At the GGA-PBEsol level, a (100)-oriented surface of ZrO2 (space group Pca21, No. 29) (5.3 Å film) shows an E_vac − E_CBM of 3.60 eV. In the lab, ZrO2 (phase not stated) shows an electron affinity of 2.5 eV.
At the HSE06@PBE level, a (001)-oriented surface of anticotunnite Na2S (8.3 Å film) shows an E_vac − E_CBM of 1.69 eV.
At the GGA-PBE level, a neutral copper vacancy defect in Cu2ScGaO4 (space group P-3m1, No. 164) (32-atom cell) (remark: doubtful) shows a M_tot per cell of 1.002 μ_B.
According to GLLB-SC, a (11-20)-oriented surface of SnGeSeTe (space group R3m, No. 160) (6.3 Å film) has a calculated minimum direct band gap of 0.871 eV.
According to GGA-PBEsol, a neutral silicon vacancy defect in ordered Ge0.5Si0.5O2 (space group C2221, No. 20) (24-atom cell, from the pure elements) has a formation energy of 14.63 eV.
At the SevenNet-l3i5 (machine-learned potential) level, a (110)-oriented surface of Heusler Ru2FeSn (8.7 Å film) shows a specific surface energy of 1.60 J/m^2.
At the PET-MAD-S 1.6 (machine-learned potential) level, ordered W0.5Mo0.5Al5 (space group P312, No. 149) shows a bulk modulus B of 127 GPa.
At the SevenNet-0 (machine-learned potential) level, NiAs-type PtPb shows a cell volume per atom of 23.1 Å³ per atom. As measured, it has a volume of 21.49 Å³/atom (diffraction).
According to GGA-PBE, sulfur replacing carbon in Zr3CN (space group R3c, No. 161) (1 in 6) has a substitution energy of -1.13 eV.
According to GGA-PBE, BiLaO3 (space group R3c, No. 161) has a cell volume per atom of 17.6 Å³ per atom.
According to GGA-PBE, a (11-20)-oriented surface of Sc2V (space group P-6m2, No. 187) (9.4 Å film) has a magnetization M of 0.57 μ_B/atom.
At the PET-OMat-S (machine-learned potential) level, B2 HfCo (space group Pm-3m) shows a ΔH_f of -0.40 eV per atom. When HfCo (Pm-3m) is measured, the formation enthalpy is -85.6 kJ/mol (298 K, direct synthesis calorimetry).
According to GGA-PBEsol, F substituting for O (next to 2 Ta) in RbLiTa2O6 (space group Pmm2) (16.7% F) has an a of 4.026 Å, a unit-cell edge length b of 8.402 Å, a unit cell dimension c of 3.886 Å, an average nearest-neighbor distance at the 2-coordinate dopant site of 2.253 Å and an atomic volume change ΔΩ/Ω_0 of 3.000 %.
According to B3LYP, titanium replacing niobium in wolframite InNbO4 (1 in 4) has a calculated HOMO-LUMO energy gap ΔE_HL of 0.000 eV, a M_tot per cell of 1 μ_B and a highest spin moment of any atom of 0.182 μ_B.
According to LDA, 1T-PtSe2 (space group P-3m1) has a D(E) averaged from about 0.2 eV below to about 0.2 eV above E_F of 0.258 states/eV per atom.
According to PBE+D3(BJ), Sr2Al3InS8 (space group Pm) (remark: doubtful: it includes the strain energy of another functional's geometry) has a mixing enthalpy with respect to Cccm SrIn2S4 and Cccm SrAl2S4 of 10.19 meV atom⁻¹.
At the GGA-PBEsol level, Sr5Sb3O12 (space group P-1, No. 2) shows a D(E) averaged from about 0.4 eV below to about 0.4 eV above E_F of 0.100 states/eV per atom.
According to LDA, CoNiGeSi (space group P4mm, No. 99) has a frequency of the lowest Γ-point optical mode (negative values denote imaginary frequencies) of 161.9 cm⁻¹.
At the revPBE+D3 level, a neutral bismuth vacancy defect (next to 4 S and 1 Te) in Bi2Sb2S3Te3 (space group Cm, No. 8) (30-atom cell) (remark: doubtful) shows a M_tot per cell of 0.001 μ_B and a highest spin moment of any atom of 0.000 μ_B.
According to LDA, a two-dimensional (2D) nanosheet of ordered InTe0.5Se0.5 (space group C2/m, No. 12) (1 layer) has an E_vac − E_CBM of 3.98 eV.
According to HSE, neutral interstitial boron in 2H-CrSe2 (under +1% of biaxial strain in the (0001) plane, 24-atom cell) (remark: doubtful) has a M_tot per cell of 1 μ_B.
According to LDA, the (001) surface of beta-Sn (space group I41/amd) (6.3 Å film) (remark: doubtful) has a D(E) averaged from about 0.2 eV below to about 0.2 eV above E_F of 0.566 states/eV per atom.
According to RPBE, a (11-20)-oriented surface of ordered Sn0.5Ge0.25Si0.25 (space group R3m, No. 160) (8.6 Å film, hydrogen-capped) has an ionization potential of 4.48 eV.
According to r2SCAN+D3(BJ), Bi2Sb4Se6Te3 (space group C2/m, No. 12) has a ΔH_f of -0.25 eV per atom.